- Cd5 O1 S4 (space group I-4m2): HSE06 theoretical E<sub>gap</sub> 1.74 eV
- Lu2 Se1(10-11) slab (space group P6<sub>3</sub>/mmc): r²SCAN E<sub>surf</sub> 0.99 J/m^2
- Cu3 Ho3 Sb4(211) slab (space group I-43d): r²SCAN (remark: may be polar) E<sub>surf</sub> 1.09 J/m^2
- B4 Cr1 Sc1 (space group Pbam): r²SCAN shear modulus 215 GPa, Young's modulus (Y) 485 GPa
- Ir5 Y6 (space group I4/mmm): r²SCAN formation energy -0.81 eV per atom
- barium dititanate (space group C2): DD-r2SCANH with spin-orbit coupling theoretical E<sub>gap</sub> 4.32 eV; vs experiment: band gap = 3.4 eV (single crystal, optical absorption edge)
- Al6 Nb1 Zr1 (space group P4/mmm): r2SCAN+rVV10 ρ 4.35 g cm⁻³, energy above the convex hull of competing phases 22 meV/atom, cohesive energy (E<sub>coh</sub>) 4.88 eV per atom, N(E<sub>F</sub>) 0.22 per eV per atom
- Cl1 Cu64 (space group Fm-3m), spin-unpolarized: r²SCAN formation energy 0.06 eV per atom